Calculated properties

| Compound | Space group | System | Theory | Remark | Result | measured |
|---|---|---|---|---|---|---|
| Sc2TeSe | P-6m2 | - | PET-OMat-S (machine-learned potential) | - | Hill-averaged shear modulus G_H 34.24 GPa; Hill-averaged Young's modulus 87.97 GPa; energy relative to the P63/mmc phase 50.59 meV/atom; Hill-averaged Poisson ratio 0.284; aggregate compressional wave velocity V_P 4.631 km s⁻¹; transverse wave speed c_T in a polycrystalline solid 2.542 km s⁻¹ | - |
| Zn2SnSiAs4 | I-42m | - | DFT (PBEsol) | - | Hill-averaged shear modulus G_H 36.72 GPa; Hill-averaged Young's modulus 93.38 GPa; elastic stiffness coefficient c11 101.4 GPa; elastic stiffness coefficient c12 51.15 GPa; elastic stiffness coefficient c13 51.70 GPa; elastic stiffness coefficient c33 101.1 GPa | - |
| Pb₃MgSe₂Te₂ | R3m, no. 160 | +2% biaxial strain in the (10-10) plane, other dimensions held | DFT (r2SCAN) | - | lowest q = 0 optical phonon frequency ν_opt (minus sign if imaginary) 29.12 cm^-1 | - |
| CuAgHgSnS4 | I-4 | +2.25% biaxial strain in the (001) plane | PET-MAD-S 1.6 (machine-learned potential) | - | total energy per atom referenced to zero strain 3.646 meV/atom; mean biaxial stress (tension positive) 1.130 GPa | - |
| La₃CuGe₃ | Imm2, no. 44 | -3% biaxial strain in the (001) plane, other dimensions held | HISS | - | DOS near E_F (about ±0.2 eV) 0.624 states/eV per atom; total energy per atom referenced to zero strain 24.62 meV/atom; mean biaxial stress (tension positive) -5.736 GPa | - |
| YTi₂N₃ | P-3m1, no. 164 | on the lattice of YHf2N3 | DFT (PBEsol) | without LO-TO splitting | highest Γ-point phonon frequency 469 cm^-1 | - |
| TaMoS₃Te | P3m1, no. 156 | +1% biaxial strain in the (0001) plane | rVV10 | doubtful: two programs disagree under rVV10 | DOS near E_F (about ±0.2 eV) 0.513 states/eV per atom | - |
| Pt₂Cu₂AsPS₄ | Cm, no. 8 | - | HISS+SOC | - | mean atomic volume 16.8 Å3/atom | - |
| TiNb6Ga | Amm2 | - | optB88-vdW | - | DOS near E_F (about ±0.2 eV) 1.128 states/eV per atom | - |
| Mg₄HgO₅ | I4/m, no. 87 | - | mTASK | - | conduction-band effective mass 0.38 mₑ | - |
| SrAuAs | Cmcm, no. 63 | - | DFT (r2SCAN) | - | theoretical VBM–CBM gap 0.39 eV | - |
| silicon tetrafluoride | I-43m, no. 217 | at 8 GPa | DFT-LDA | - | mean atomic volume 10.7 Å3/atom | SiF4 (I-43m) at ambient pressure: volume 15.83 Å³/atom (diffraction) |